Simulation summary

AM05 gives VCrTi2Ta2C6 (space group C2, #5) a magnetic moment of 0.1 μB per atom.

r2SCAN+rVV10 predicts that Co7In (space group Fm-3m, #225) (using the Rh7In cell parameters) has a magnetic moment of 1.6 μB per atom.

DFT (PBEsol) predicts that Sc2CrN3 (space group I4/mmm, #139) (remark: not the ground state) has a magnetic moment of 0.4 μB per atom.

LDA+U gives RbCrF6 (space group R-3, #148) (biaxially strained by -3.6% in the (0001) plane, cell otherwise fixed) a magnetic moment of 0.1 μB per atom.

HSE12s gives cubic double perovskite Sr2MnWO6 a magnetic moment of 0.5 μB per atom.

optB88-vdW+U gives InVO2 (space group R-3m, #166) a magnetic moment of 0.5 μB per atom.

HSE06 hybrid DFT predicts that MnFeAuC (space group P2/m, #10) has a magnetic moment of 1.5 μB per atom.

DFT-LDA predicts that Sr2ScRuO6 (space group Fm-3m, #225) (remark: not the ground state) has a magnetic moment of 0.1 μB per atom.

r2SCAN+rVV10 predicts that FeGa (space group Cmcm, #63) (remark: not the ground state) has a magnetic moment of 1.2 μB per atom.

HISS gives VTaO4 (space group F222, #22) (remark: not the ground state) a magnetic moment of 0.0 μB per atom.

r2SCAN0 gives GdTaO4 (space group P2/c, #13) (ε_biax = +1% in the (001) plane) a magnetic moment of 1.2 μB per atom. In the lab, unstrained GdTaO4 (C2/c) shows a saturation moment per atom of 1.147 μB (powder, saturating magnetisation at 2 K and 9 T).

optB86b-vdW predicts that SrMn2Bi2 (space group I4/mmm, #139) (pressure: 0.5 GPa) has a magnetic moment of 0.0 μB per atom.